DFT results

chalcopyrite BeSiAs2 | r²SCAN+D3(BJ) (remark: doubtful: it includes the strain energy of another functional's geometry) | formation energy per atom: -0.3 eV/atom
ZrTiGe (I4/mmm) | GGA-PBEsol | volume per atom: 18 Å^3/atom
FeSi (Pm-3m) | HSE | volume per atom: 10 Å^3/atom
InAl2N3 (Imm2), biaxial ε_∥ = +1%, (010) plane | GAM | calculated band gap E_g: 1.7 eV
ZnIn3PTeSe3 (P1) | r²SCAN | average electron effective mass: 0.13 m₀
TaNi2Si2 (I4/mmm) | r²SCAN (remark: without LO-TO splitting) | ω_max(Γ): 564 cm-1
Ta2AlC MAX phase, biaxial ε_∥ = +1.2%, (10-10) plane | GGA-PBEsol (remark: without LO-TO splitting) | ω_max(Γ): 684 cm-1
cesium hexafluoroosmate(V) (R-3) | evGW0@r²SCAN | calculated band gap E_g: 6.6 eV
fergusonite lanthanum niobate (C2/c), uniaxial strain ε = -1.6% along [001] | GGA-PBEsol (remark: without LO-TO splitting) | ω_max(Γ): 785 cm-1; vs experiment: LaNbO4 (C2/c): highest zone-centre phonon 803 cm⁻¹ (at room temperature, by Raman spectroscopy, on a polycrystal)
SrYAgS2Se (Cmcm) | PET-OMAD-S (machine-learned potential) (remark: without LO-TO splitting) | ω_max(Γ): 273 cm-1
Ti6PdPt (Pm-3) | PET-OMat-S (machine-learned potential) | Hill shear modulus: 51.72 GPa | E_Hill: 138.5 GPa | maximum zone-centre phonon frequency ω_max of the modelled cell: 315.8 cm-1 | enthalpy of mixing ΔH_mix from the Pm-3n end members Ti3Pt and Ti3Pd: 2.446 meV atom⁻¹ | Hill-averaged Poisson ratio: 0.339 | v_L (polycrystal): 5.289 km/s
lithium hafnium chloride (R-3) | mBEEF (remark: doubtful: it includes the strain energy of another functional's geometry) | formation energy per atom: -2.1 eV/atom
Ga4TeS3H4 (P1) | rVV10 | reciprocal of the direction-averaged inverse hole effective mass: 0.331 m₀ | Hill shear modulus: 10.39 GPa | E_Hill: 25.90 GPa | maximum zone-centre phonon frequency ω_max of the modelled cell: 4271 cm-1 | Hill-averaged Poisson ratio: 0.246
rubidium arsenate (P63) | r²SCAN | Hill shear modulus: 2.84 GPa | E_Hill: 7.67 GPa | stiffness matrix element C11: 8.93 GPa | stiffness matrix element C12: 6.57 GPa | stiffness matrix element C13: 9.08 GPa
1T-vanadium diselenide (P-3m1), uniaxial strain ε = +1% along [0001] | AM05+SOC | magnetic moment per atom: 0.2 μB/atom
Sc2RuAl (Fm-3m) | HSE | calculated band gap E_g: 0.0 eV
KIn2 (Imma) | r²SCAN | lowest zone-centre optic mode frequency (negative when imaginary): 57.11 cm-1
Sr4ZnIn (P4/mmm), uniaxial strain ε = +2.4% along [001] | r²SCAN | calculated band gap E_g: 0.0 eV
Ba2SrH3O3Br3 (R3), uniaxial strain ε = -1% along [11-20] | r²SCAN | elastic strain energy: 0.252 meV atom⁻¹ | stress along the uniaxial loading direction (positive for tension): -0.373 GPa
Cs2POF5 (I4mm) | LDA | average electron effective mass: 0.64 m₀
ordered ZnS0.4Se0.6 (Imm2), uniaxial strain ε = -2.4% along [010] | Stillinger-Weber (force field) | volume per atom: 22 Å^3/atom
Pb3ZnS4 (Amm2) | MACE-MPA-0 (machine-learned potential) (remark: without LO-TO splitting) | ω_max(Γ): 273 cm-1
Ru2Co2Ni (P2/m) | PBEsol+DMFT | maximum dynamically screened moment of a d shell in the paramagnetic state: 1.184 μ_B | maximum equal-time d-shell moment: 1.737 μ_B | quasiparticle mass enhancement: 2.464
In3TeSeS (P3m1) | SevenNet-l3i5 (machine-learned potential) (remark: doubtful: it relaxed to a cell whose proportions differ from the given one's by over 8%) | stiffness matrix element C44: 16.56 GPa | Hill-averaged Poisson ratio: 0.293 | v_L (polycrystal): 2.896 km/s | transverse elastic wave velocity in the polycrystal: 1.568 km/s | Debye characteristic temperature from elastic data: 172.7 K